{"formula": "tetragonal Pt-Li compound PtLi8", "sg": "I4/mmm", "case": "(001)-plane biaxial strain: -2.4%", "xc": "r²SCAN", "remark": "doubtful", "unit-cell parameter a [Å]": 8.459}
{"formula": "Au2Bi3", "sg": "P63/mmc", "xc": "GGA-PBEsol", "unit-cell parameter a [Å]": 4.812, "c [Å]": 13.33, "crystallographic density Dx [g/cm^3]": 12.68, "mean nearest-neighbour (NN) spacing [Å]": 2.910}
{"formula": "monoclinic CmS2", "sg": "P21/m", "case": "uniaxial strain ε = +1.6% along [001]", "xc": "GGA-PBEsol", "unit-cell parameter a [Å]": 3.844, "unit-cell edge length b [Å]": 3.836, "c [Å]": 8.032, "crystallographic density Dx [g/cm^3]": 8.725, "mean nearest-neighbour (NN) spacing [Å]": 2.782, "smallest first-neighbor distance d_min of curium [Å]": 2.817}
{"formula": "trigonal WTi2SiC4", "sg": "P3m1", "xc": "r²SCAN", "unit-cell parameter a [Å]": 3.244, "c [Å]": 10.86, "crystallographic density Dx [g/cm^3]": 5.971, "mean nearest-neighbour (NN) spacing [Å]": 1.963}
{"formula": "trigonal Ru-Rh compound RuRh", "sg": "P-3m1", "case": "uniaxial strain ε = +1% along [11-20]", "xc": "r²SCAN", "unit-cell parameter a [Å]": 2.709, "c [Å]": 17.19, "crystallographic density Dx [g/cm^3]": 12.32, "mean nearest-neighbour (NN) spacing [Å]": 2.640, "shortest Ru nearest-neighbour distance [Å]": 2.619, "longest Ru–neighbour distance in the first coordination sphere [Å]": 2.735}
{"formula": "TaMo7", "sg": "P4/mmm", "case": "-0.8% uniaxial strain along [110]", "xc": "r²SCAN", "unit-cell parameter a [Å]": 4.467, "c [Å]": 6.367, "crystallographic density Dx [g/cm^3]": 11.14, "mean nearest-neighbour (NN) spacing [Å]": 2.737, "shortest Mo nearest-neighbour distance [Å]": 2.731, "longest Mo–neighbour distance in the first coordination sphere [Å]": 2.754}
{"formula": "monoclinic HfScCu2Si2 (hafnium scandium copper silicide)", "sg": "P21/m", "case": "(100)-plane biaxial strain: -1.2%", "xc": "r²SCAN", "unit-cell parameter a [Å]": 6.529, "unit-cell edge length b [Å]": 3.879, "c [Å]": 7.115, "crystallographic density Dx [g/cm^3]": 7.496, "mean nearest-neighbour (NN) spacing [Å]": 2.477, "shortest Cu nearest-neighbour distance [Å]": 2.339}
{"formula": "wolframite-type nickel molybdate", "sg": "P2/c", "xc": "HSE", "unit-cell parameter a [Å]": 4.606, "unit-cell edge length b [Å]": 5.689, "c [Å]": 4.855, "crystallographic density Dx [g/cm^3]": 5.708, "mean nearest-neighbour (NN) spacing [Å]": 1.850, "conventional-cell β [°]": 90.72}
{"formula": "YZn4In", "sg": "Cmmm", "xc": "r²SCAN", "unit-cell parameter a [Å]": 5.236, "unit-cell edge length b [Å]": 9.863, "c [Å]": 4.232, "crystallographic density Dx [g/cm^3]": 7.070, "mean nearest-neighbour (NN) spacing [Å]": 2.676}
{"formula": "triclinic C30H12O4", "sg": "P-1", "case": "P = 6 GPa", "xc": "rVV10", "unit-cell parameter a [Å]": 8.416, "unit-cell edge length b [Å]": 9.022, "c [Å]": 11.15, "crystallographic density Dx [g/cm^3]": 1.990, "mean nearest-neighbour (NN) spacing [Å]": 1.217, "shortest C nearest-neighbour distance [Å]": 1.077, "observed": "C30H12O4 (P-1): a = 9.009, b = 9.437, c = 12.056 Å (single crystal, 298 K, synchrotron single-crystal X-ray diffraction, on the paper's own axes)"}
{"formula": "rhombohedral Eu3SnZnTe5 (europium tin zinc telluride)", "sg": "R3m", "case": "(0001)-plane biaxial strain: +1.5%", "xc": "GGA-PBEsol", "unit-cell parameter a [Å]": 4.465, "c [Å]": 53.65, "crystallographic density Dx [g/cm^3]": 6.872, "mean nearest-neighbour (NN) spacing [Å]": 3.113, "shortest Zn nearest-neighbour distance [Å]": 2.957, "longest Zn–neighbour distance in the first coordination sphere [Å]": 2.974}
{"formula": "triclinic HfTiZr2O2 (hafnium titanium zirconium oxide)", "sg": "P1", "case": "P = 3 GPa", "xc": "r²SCAN", "unit-cell parameter a [Å]": 5.978, "unit-cell edge length b [Å]": 5.981, "c [Å]": 6.332, "crystallographic density Dx [g/cm^3]": 8.308, "mean nearest-neighbour (NN) spacing [Å]": 2.226, "shortest Zr nearest-neighbour distance [Å]": 2.243}
{"formula": "V4Ni", "sg": "Fmmm", "case": "at 12 GPa", "xc": "r²SCAN", "unit-cell parameter a [Å]": 3.039, "unit-cell edge length b [Å]": 3.878, "c [Å]": 20.27, "crystallographic density Dx [g/cm^3]": 7.299, "mean nearest-neighbour (NN) spacing [Å]": 2.443, "mean Ni-site bond distance (CN = 8) [Å]": 2.447}
{"formula": "rhombohedral MoCo3Si4 (molybdenum cobalt silicide)", "sg": "R3", "case": "(0001)-plane biaxial strain: +1%", "xc": "r²SCAN", "unit-cell parameter a [Å]": 6.440, "c [Å]": 7.949, "crystallographic density Dx [g/cm^3]": 6.720, "mean nearest-neighbour (NN) spacing [Å]": 2.310, "shortest Co nearest-neighbour distance [Å]": 2.293, "longest Co–neighbour distance in the first coordination sphere [Å]": 2.840}
{"formula": "LuBiO2", "sg": "R-3m", "case": "+1.5% uniaxial strain along [0001]", "xc": "r²SCAN", "unit-cell parameter a [Å]": 3.424, "c [Å]": 21.03, "crystallographic density Dx [g/cm^3]": 9.708, "mean nearest-neighbour (NN) spacing [Å]": 2.296, "shortest O nearest-neighbour distance [Å]": 2.255, "longest O–neighbour distance in the first coordination sphere [Å]": 2.420}
{"formula": "β-Ge3N4", "sg": "P63/m", "xc": "HSE", "unit-cell parameter a [Å]": 8.026, "c [Å]": 3.074, "crystallographic density Dx [g/cm^3]": 5.304, "mean nearest-neighbour (NN) spacing [Å]": 1.830, "shortest Ge nearest-neighbour distance [Å]": 1.828, "longest Ge–neighbour distance in the first coordination sphere [Å]": 1.840, "observed": "a = 8.038, c = 3.074 Å (powder); Ge3N4 (phase not stated): density 5.2 g/cm³"}